DFT results

[PBEsol] Al4P2AsSb [Pmm2], -2% uniaxial strain along [010]: computed smallest direct gap = 0.664 eV
[HSEsol] trigonal TiSiC2 [P3m1], ε_[1-100] = +4.5%, uniaxial: computed smallest direct gap = 1.948 eV
[PBEsol+D3(BJ)] orthorhombic MgNaF3 [Pnma], +2.25% biaxial strain parallel to (001), zero out-of-plane strain: computed smallest direct gap = 6.653 eV
[GW (G0W0@PBEsol)] rhombohedral TiBaO3 [R3m], ε_[0001] = -4.5%, uniaxial: computed smallest direct gap = 3.538 eV; vs measured: unstrained TiBaO3 (tetragonal, P4mm): smallest direct gap 3.05 eV (single crystal, 298 K, from k^2 extrapolation, optical absorption edge)
[r2SCAN+rVV10] WMoS3Se [Cm], -0.75% biaxial strain in the (100) plane: computed smallest direct gap = 1.599 eV
[HSE06] rhombohedral ScYO3 [R-3c]: computed smallest direct gap = 5.390 eV
[HSEsol] ZrHfSe4, 2D form, uniaxial strain ε_yy = -1.2%, y in-plane and ⊥ shortest lattice vector: computed smallest direct gap = 0.931 eV
[PBE+D3(BJ)] orthorhombic MoW3Se8 [Imm2], -0.8% (010) biaxial strain: computed smallest direct gap = 1.136 eV
[PBE0] Rb2TaNbO6 [Fm-3m]: computed smallest direct gap = 3.744 eV
[PBE0@PBE] orthorhombic Ge2SSe [Pmc21], -1.5% (001) biaxial strain: computed smallest direct gap = 2.066 eV; vs measured: unstrained Ge2SSe (alloy, Pnma): smallest direct gap 1.38 eV (polarised absorption and photoreflectance)
[r2SCAN0] cubic ZrSrO3: computed smallest direct gap = 6.481 eV
[r2SCAN+D3(BJ)] monoclinic Ga4ZnCdO8 [C2/m]: computed smallest direct gap = 1.276 eV
[PBEsol] InS, sheet: computed smallest direct gap = 1.731 eV
[PBE] tetragonal PbTiO3 [P4mm], -2.4% biaxial strain in the (001) plane (remark: doubtful: it relaxed to a cell whose proportions differ from the given one's by over 8%): computed smallest direct gap = 2.692 eV
[HSE06] trigonal Be3HgS3Se [P3m1]: computed smallest direct gap = 2.179 eV
[B3LYP] layered hexagonal AlN, ε_[0001] = -1.2%, uniaxial: computed smallest direct gap = 5.274 eV; vs measured: AlN (F-43m): smallest direct gap 5.93 eV (film, spectroscopic ellipsometry)